Task: estimate the DFT-r2SCAN result for TlBO<sub>2</sub> [P4<sub>1</sub>].
Answer: average volume per atom 16.1 Å³ per atom
Measurements on it find a volume of 15.91 Å³/atom (diffraction).

Q: What does r²SCAN+U+rVV10 give for NaFeO<sub>2</sub> [Pmmn]?
A: The maximum local moment m<sub>max</sub> is 3.91 Bohr magnetons, the net magnetization is 0.00 T and the energy of the lowest non-ferromagnetic order relative to the ferromagnetic state is -59.8 meV per magnetic atom.
Measurements on NaFeO2 (R-3m) find a saturation moment per atom of 1.25 μB (in a saturating field, pulsed-field magnetization to 25 T). Measurements on NaFeO2 (β, Pna21) find an ordered moment of 4.2 μB (for Fe, 290 K).

Q: What does DFT-r2SCAN give for Sr2Sn [Fm-3m]?
A: The volumetric mass density is 3.80 g/cc and the atomisation energy per atom is 3.02 eV/atom.
When Sr2Sn (NiSiTi type, Pnma) is measured, the density is 4.29 g/cm³ (X-ray diffraction).

Task: estimate the r²SCAN+rVV10 result for the (010) CoBi<sub>3</sub> surface [P2<sub>1</sub>/c].
Answer: work function 3.98 eV

Task: estimate the the study of doping limits (r²SCAN, against HSE06's band edges) result for RbBiO<sub>2</sub> [C2/c].
Answer: p-type pinning energy relative to the VBM 0.33 eV

Task: estimate the r²SCAN+rVV10 result for Rb<sub>2</sub>Ca<sub>3</sub>Si<sub>4</sub>Te<sub>4</sub>O<sub>24</sub> [R-3].
Answer: average volume per atom 13.3 Å³ per atom

Task: estimate the DFT-r2SCAN result for a neutral Mn vacancy in ZrAl3-type MnPd<sub>3</sub> (Mn-rich regime).
Answer: formation energy E<sub>f</sub> 2.73 eV

Q: What does DFT-r2SCAN give for the (010) Li<sub>3</sub>Ta<sub>8</sub>Ir<sub>8</sub>Al<sub>3</sub>Sn<sub>5</sub> surface [Pmm2] (remark: may be polar)?
A: The surface energy per unit area is 2.18 J/m2.